Calculated properties

Calculations on Hf2ZrTiN4 [P4mm] with SevenNet-l3i5 (machine-learned potential) yield a formation energy of -1.74 eV/atom.

Calculations on hcp Sc with PBE yield a resistivity times mean free path, ρλ (in the basal plane) of 13.64 10⁻¹⁶ Ω m² and a resistivity times mean free path, ρλ (along c) of 4.986 10⁻¹⁶ Ω m².

Calculations on BeTe [No. 216] (pressurized to 4 GPa) with PET-OMAD-S (machine-learned potential) (remark: without LO-TO splitting) yield a highest zone-center phonon frequency of 509 cm-1. Experimentally, BeTe (F-43m) has a highest zone-centre phonon of 461 cm⁻¹ (film, Raman scattering).

With PBEsol+SOC, we obtain for ZrNbSi2 [No. 166] a density of states within about 0.2 eV of the Fermi level of 0.546 states/eV per atom and a mean Fermi velocity of 3.806 10⁵ m/s.

With PBE, we obtain for Ti2Cd [No. 139] a volume of 18.5 Å³/atom. In experiments on it, the volume is 18.36 Å³/atom (diffraction).

With rSCAN, we obtain for LaYCu2O4 [P2/m] (remark: doubtful) a hole mass (harmonic mean over directions) of 1.957 m_e.

With r2SCAN, we obtain for InAlNSb [No. 160] (remark: doubtful) a mean Fermi velocity of 5.258 10⁵ m/s.

With PBE, we obtain for antifluorite Li2Te [Fm-3m] a volume of 23.0 Å³/atom. Experiment gives Li2Te (Fm-3m) a volume of 22.93 Å³/atom (diffraction).